DFT results

| Compound | Space group | System | Method | Remark | Atomic volume [Å³/atom] | measured |
|---|---|---|---|---|---|---|
| SrSnS3 | Pm-3m | at 12 GPa | SevenNet-0 (machine-learned potential) | - | 22.0 | - |
| BiTeS | C2/m | (001) in-plane biaxial strain of +1% | GGA-PBEsol | - | 30.3 | - |
| Ti6C3S2 | C2/m | (100) in-plane biaxial strain of +2% | r²SCAN | - | 13.5 | - |
| Ti2Mn2VFeAl2 | P-4m2 | - | r²SCAN | doubtful | 14.2 | - |
| ReCl6 | P-31m | (0001) in-plane biaxial strain of +1% | rev-vdW-DF2 | - | 24.0 | - |
| Ag2O | Fd-3m | - | r²SCAN | - | 35.3 | Ag2O (Pn-3m): volume = 17.98 Å³/atom (diffraction) |
| Ru3Pt2Ni | C2/m | - | r²SCAN+rVV10 | - | 13.5 | - |
| rutile WO2 | - | at 3 GPa | SCAN | - | 10.8 | WO2 (P21/c) at ambient pressure: volume = 11.09 Å³/atom (diffraction) |